Calculated properties

GaAlP2 (space group C2/m) was studied in GGA-PBEsol (remark: without LO-TO splitting), where its highest zone-center phonon equals 463 cm⁻¹.
Within r²SCAN, Ru2Al3 (space group I4/mmm) (-1% uniaxial strain along [100]) (remark: without LO-TO splitting) is found to have a highest zone-center phonon of 415 cm⁻¹.
Cu3Au-type NiPt3 was studied in DFT-LDA (remark: without LO-TO splitting), where its highest zone-center phonon equals 218 cm⁻¹.
AuGeSb (space group P3m1) was studied in HSE (remark: without LO-TO splitting), where its highest zone-center phonon equals 129 cm⁻¹.
Ge7C (space group Amm2) (ε_biax = +1.6% in the (001) plane) was studied in PET-MAD-S 1.6 (machine-learned potential) (remark: without LO-TO splitting), where its highest zone-center phonon equals 533 cm⁻¹.
Within r²SCAN, Ca3Sc2Os (space group P4/mmm) (remark: without LO-TO splitting) is found to have a highest zone-center phonon of 301 cm⁻¹.
BaMgGe (space group Pnma) was studied in GGA-PBEsol (remark: without LO-TO splitting), where its highest zone-center phonon equals 237 cm⁻¹.
SrGaB2O6 (space group R-3) was studied in PET-OMat-S (machine-learned potential) (remark: without LO-TO splitting), where its highest zone-center phonon equals 1175 cm⁻¹.
Hf4O (space group Pm-3m) was studied in HSE (remark: without LO-TO splitting), where its highest zone-center phonon equals 433 cm⁻¹.
K2SrGeCl6 (space group R3) was studied in r²SCAN (remark: without LO-TO splitting), where its highest zone-center phonon equals 244 cm⁻¹.
Within GGA-PBEsol, In7N2P4As (space group R3m) (-0.75% uniaxial strain along [11-20]) (remark: without LO-TO splitting) is found to have a highest zone-center phonon of 500 cm⁻¹.
PNO2F6 (space group C2/m) (external pressure of 1 GPa) was studied in r2SCAN+D3(BJ) (remark: without LO-TO splitting), where its highest zone-center phonon equals 2446 cm⁻¹.
Within GGA-PBEsol, In4AlP5 (space group R3m) (remark: without LO-TO splitting) is found to have a highest zone-center phonon of 431 cm⁻¹.
Hf2Pt3 (space group I4/mmm) was studied in PET-OMat-S (machine-learned potential) (remark: without LO-TO splitting), where its highest zone-center phonon equals 163 cm⁻¹.
La2Au3Ga (space group Pmm2) (on the lattice of Sr2Au3Ga) was studied in r²SCAN (remark: without LO-TO splitting), where its highest zone-center phonon equals 197 cm⁻¹.
Experiment gives Lu2C3N6 (R-3c) a highest zone-centre phonon of 2080 cm⁻¹ (infrared). Lu2C3N6 (space group C2/m) was studied in r²SCAN (remark: without LO-TO splitting), where its highest zone-center phonon equals 2113 cm⁻¹.